First-principles data

SnGeTe2 (Pmc21); r²SCAN+rVV10; r2SCAN phonon thermal conductivity in the a direction at 300 K from Boltzmann transport theory: 2.77 W m⁻¹ K⁻¹; κ_L along b at 300 K (r2SCAN, phonon BTE): 1.35 W m⁻¹ K⁻¹; c-axis phonon thermal conductivity κ_ph at T = 300 K (Boltzmann transport equation, r²SCAN meta-GGA): 0.72 W m⁻¹ K⁻¹; mean free path above which phonons carry half of the heat at 300 K (Boltzmann transport, r²SCAN): 11.8 nm; average lattice thermal conductivity κ_L at 300 K without isotope scattering (Boltzmann transport equation, r2SCAN): 1.65 W m⁻¹ K⁻¹; four-phonon (4ph) share of scattering among the phonons responsible for heat transport at 300 K from the Peierls–Boltzmann equation in r2SCAN: 17.8 %
ScVB3 (Cmcm); r²SCAN; incompressibility: 184 GPa
LiMg4Pd4GeSb3 (R3m), wavelength: 633, thickness: 10; PBEsol, for the best-conducting or the mean polarisation; lowest plasmon resonance energy (max-conductivity or avg. polarization): 1.90 eV
Mo5NiSi2 (P-4m2); r²SCAN; incompressibility: 251 GPa
delafossite copper(I) chromite, temperature: 300, grain: 20; Boltzmann equation in the hybrid HSE06 (remark: without scattering by spins); average κ_L at 300 K (HSE06, BTE): 83.17 W m⁻¹ K⁻¹; κ_L along the lowest-κ direction at 300 K (HSE06, BTE): 77.90 W m⁻¹ K⁻¹; lattice thermal conductivity anisotropy ratio κ_max/κ_min at 300 K (BTE, HSE06): 1.20; isotropically averaged κ_ph for 20 nm grains at 300 K at the HSE06 level: 14.5 W m⁻¹ K⁻¹ [lab value: thermal conductivity 5.5 W/(m K) (polycrystal, 300 K)]
Y4Se3S (Cmmm); isotropic Eliashberg theory in r²SCAN; superconducting transition temperature from isotropic Eliashberg theory: 1.0 K
(001)-oriented BaCu2O4 surface (I41/a); r²SCAN+rVV10; ionization energy: 4.87 eV
HfWTe (P4/nmm); r²SCAN+rVV10; calculated bandgap: 0.00 eV
Ca3Y9Al18CrSiO48 (P1); r²SCAN+U with independent particles and r²SCAN+U's gap; polarization anisotropy of the absorption onset: 0.18 eV; independent-particle electronic dielectric constant: 3.96; α(589 nm): 2.43 per μm; photovoltaic efficiency limit for an absorber thickness of 30 nm: 3.4 %
CsTlCl2 (Fm-3m), temperature: 600, bands: hse06, doping: 21; r²SCAN's bands fitted to HSE06's (with spin-orbit coupling); bandgap of the input band structure (HSE06 with spin-orbit coupling, negative if the bands overlap): 4.58 eV
Ca2ReAgH6 (Fm-3m); r²SCAN; net magnetization: 0.00 Bohr magnetons per atom
Mn2NH (R-3m), transition: Néel; r²SCAN linear response; Weiss temperature from linear-response exchange parameters: -1058 K